Computed values

1. wurtzite BeO (P63mc), +2.4% biaxial strain in the (0001) plane: hybrid DFT (HSE06) computed smallest direct gap 8.824 eV; vs observed: unstrained BeO (wurtzite, P63mc): band gap 10.6 eV
2. orthorhombic BiSr2ScO6 (Imm2, No. 44): DFT (PBE) (remark: doubtful) CBM effective mass 0.54 mₑ